DFT results

Q: What does PBE0 give for monoclinic CuAu2TeS3I (Cm) (on the lattice of CuAg2TeS3I)?
A: The calculated minimum vertical band gap is 1.558 eV.

Q: What does DFT (PBEsol) give for Sn2Pd3Ge (R-3m)?
A: The electronic density of states near the Fermi level (within about 0.2 eV) is 0.401 states/eV per atom.

Q: What does DFT (r2SCAN) give for monoclinic CdHg2Te3 (C2) (+3% uniaxial strain along [100])?
A: The frequency of the lowest Γ-point optical mode (negative values denote imaginary frequencies) is 22.36 cm^-1.

Q: What does r²SCAN+D3(BJ) give for beta-GaS?
A: The atomic volume is 22 A^3/atom.
In experiments on it, the volume is 21.57 Å³/atom (diffraction).

Q: What does DFT (LDA) give for monoclinic Si2CGe (Cm) (+2.4% uniaxial strain along [100], other dimensions held)?
A: The calculated VBM–CBM gap is 0.0 eV.

Q: What does DFT (LDA) give for CsCl-type TlI?
A: The atomic volume is 33 A^3/atom.
In experiments on TlI (Pm-3m), the volume is 36.99 Å³/atom (diffraction).

Task: estimate the AM05 result for rock-salt LaSb (Fm-3m).
Answer: atomic volume 34 A^3/atom
Measurements on it find a volume of 33.93 Å³/atom (diffraction).

Q: What does DFT (PBEsol) give for monoclinic TaNbSb2O10 (Pm)?
A: The atomic volume is 14 A^3/atom.

Task: estimate the MACE-MPA-0 (machine-learned potential) result for zinc-blende ZnSe (F-43m) (+3% biaxial strain in the (001) plane).
Answer: frequency of the lowest Γ-point optical mode (negative values denote imaginary frequencies) 178.8 cm^-1

Q: What does DFT (PBE) give for monoclinic Ag3Cu3Sn2 (Pm) (-1% uniaxial strain along [001])?
A: The calculated VBM–CBM gap is 0.0 eV.

Q: What does DFT (PBE) give for cubic AgZn (Pm-3m) (on the lattice of AgCd)?
A: The mean NN distance is 2.936 Å and the average distance from the Zn site to its 8 nearest neighbors is 2.936 Å.

Q: What does DFT (r2SCAN) give for trigonal Al2NP (P-3m1)?
A: The ρ is 3.545 g/cm3, the mean NN distance is 2.197 Å, the a-axis lattice constant is 2.972 Å, the lattice parameter c is 6.058 Å and the average distance from the Al site to its 3 nearest neighbors is 2.092 Å.